DFT results

Q: What does HSE06 hybrid DFT give for Ca2SnSe3 (space group P-3m1) (on the lattice of Ca2SnS3)?
A: The calculated band-gap energy is 1.68 eV.

Task: estimate the PET-OMat-S (machine-learned potential) result for Lu2CoNi3 (space group R-3m).
Answer: bulk modulus 129 GPa

Task: estimate the PET-OMat-S (machine-learned potential) result for Pt5SiP (space group P4/mmm).
Answer: heat of formation -0.34 eV per atom

Q: What does r2SCAN meta-GGA give for In4N2PSb (space group P3m1)?
A: The volume per atom is 22.1 Å3/atom.

Task: estimate the r2SCAN+D4 result for Au3AsTe4 (space group I-42m) (+1.5% biaxial strain in the (001) plane).
Answer: volume per atom 30.4 Å3/atom

Task: estimate the vdW-DF-cx result for CaFe2SiP (space group I4mm).
Answer: heat of formation -0.73 eV per atom

Q: What does DFT (PBEsol) give for wurtzite CdS (-1.5% uniaxial strain along [1-100])?
A: The ΔE vs. the undeformed cell is 0.931 meV/atom and the stress along the uniaxial loading direction (positive for tension) is -0.728 GPa.

Q: What does DFT (PBEsol) give for CaSnF6 (space group P312) (at 16 GPa)?
A: The lowest ω_opt(Γ) (< 0 if imaginary) is -37.24 cm^-1, the mean clamped-ion dielectric constant is 2.382, the orientationally averaged refractive index in the long-wavelength limit is 1.544 and the birefringence n∥ − n⊥ relative to the optic axis is 0.022.

Task: estimate the HSE06 hybrid DFT result for MnRh2Al3 (space group P4/mmm) (-1.5% biaxial strain in the (001) plane).
Answer: lowest ω_opt(Γ) (< 0 if imaginary) 113.5 cm^-1

In experiments on InN (P63mc), the volume is 15.39 Å³/atom (diffraction).
Task: estimate the DFT (PBEsol) result for InN (space group R3m).
Answer: volume per atom 15.5 Å3/atom

Task: estimate the DFT-LDA result for In4BiSb2Se (space group I-42m).
Answer: volume per atom 34.2 Å3/atom

Task: estimate the PBEsol+DMFT result for L21 MnPd2In (at 2.5 GPa).
Answer: maximum long-time d-shell magnetic moment in the paramagnetic phase 3.993 Bohr magnetons and largest unscreened (instantaneous) d-shell local moment 4.073 Bohr magnetons